Computed values

formula, symmetry, system, functional, remark, mean atomic volume [Å³ per atom], measured
ZnMgS2, "P3m1, No. 156", superlattice period 2 + 2, CHGNet 0.3.0 (machine-learned potential), -, 21.6, -
InNi4Sb, "F-43m, No. 216", -, MACE-MPA-0 (machine-learned potential), -, 14.5, -
GaAlCo6, "P4/nmm, No. 129", superlattice period 2 + 2, DFT (PBEsol), -, 11.1, -
InTlHf2Sc4, "P4/mmm, No. 123", superlattice period 2 + 2, HISS, -, 23.2, -
MnNi2Pd2Cu3, P4mm, 1 + 1 superlattice, PET-OMat-S (machine-learned potential), -, 12.6, -
chalcopyrite MgSiAs2, I-42d, -, hybrid DFT (HSE06), -, 23.3, -
K2Au4AsP, Pc, 2 + 2 superlattice, PET-OMat-S (machine-learned potential), doubtful: it relaxed to a cell whose proportions differ from the given one's by over 8%, 33.2, -
BiAg2Sb, "Pmma, No. 51", superlattice period 1 + 1, BLYP, -, 26.2, -
rock-salt ScN, "Fm-3m, No. 225", -, MS-B86bl, -, 11.6, volume = 11.39 Å³/atom (diffraction)
InAuAgBa2, "Pmmn, No. 59", superlattice period 2 + 2, DFT (PBEsol), -, 29.6, -
GaAlCu2Te4, "Pc, No. 7", superlattice period 2 + 2, PET-MAD-S 1.6 (machine-learned potential), -, 27.4, -
Cu4PtNiLa2, "Pc, No. 7", superlattice period 2 + 2, DFT (r2SCAN), -, 18.8, -
Pt4Ta4SiGe3, "Pm, No. 6", -, DFT (r2SCAN), -, 15.8, -
rock-salt CdTe, -, -, DFT (r2SCAN), -, 28.2, CdTe (F-43m): volume = 34.01 Å³/atom (diffraction)
SnGeS4, "P2221, No. 17", superlattice period 2 + 2, DFT (PBEsol), -, 25.4, -
MnFeNi4Si2, P4/mmm, -, DFT (PBEsol), -, 10.8, -